Computed values

PET-MAD-S 1.6 (machine-learned potential) gives Al4NAs2P in #156 a minimum optical phonon frequency ω_min at the Γ point (imaginary modes negative) of 64.97 1/cm.
PBEsol gives HfRh in Cmcm a minimum optical phonon frequency ω_min at the Γ point (imaginary modes negative) of 81.30 1/cm.
r2SCAN predicts that Ca2Ni3Sn in #166 has a formation energy of -0.25 eV/atom.
HSEsol predicts that Ta5Cr in #12 (-2% strain applied along the [001] axis) has a calculated energy band gap of 0.00 eV.
MS-B86bl gives Au2AgZn in #123 (at 3 GPa) an average volume per atom of 15.9 Å³ per atom.
r2SCAN predicts that GeSi4C in Imm2 has an average volume per atom of 17.1 Å³ per atom.
Experimentally, unstrained CdGa2Se4 (thiogallate, I-4) has a smallest direct gap of 2.32 eV (300 K, allowed transition, optical). r2SCAN predicts that cadmium selenogallate in #111 (lattice fixed to that of CdGa2S4) has a calculated minimum direct band gap of 2.025 eV.
r2SCAN predicts that Ir4NiSi2 in #166 has a minimum optical phonon frequency ω_min at the Γ point (imaginary modes negative) of 117.7 1/cm.
MACE-MPA-0 (machine-learned potential) gives HfZrSn in #129 a formation energy of -0.40 eV/atom.
PBEsol gives Sn2SiN4 in P21/m a theoretical Vickers hardness (H_v, empirical model) of 6.763 GPa, a longitudinal wave velocity of the polycrystalline aggregate of 6.328 km/s, a transverse sound velocity v_t of the polycrystalline aggregate of 2.909 km/s and a Debye characteristic temperature from elastic data of 401.0 K.
When unstrained TaNO (C2/m) is measured, the band gap is 2.03 eV (powder, optical). r2SCAN gives gamma-TaNO (uniaxial ε_[001] = -4.5%, ε_⊥ = 0) a calculated energy band gap of 2.68 eV.
HSE06 predicts that Cs2HSeI in #11 has a calculated energy band gap of 4.06 eV.
WC gives Cs2Na2SeTe in #99 a calculated energy band gap of 1.92 eV.
r2SCAN gives CuAu-ordered GaAlAs2 a calculated energy band gap of 1.46 eV.
SevenNet-l3i5 (machine-learned potential) gives HfNbZnC in #164 a bulk modulus B_0 of 153 GPa.
PBEsol gives ZrZnBi in #139 a minimum optical phonon frequency ω_min at the Γ point (imaginary modes negative) of 60.91 1/cm.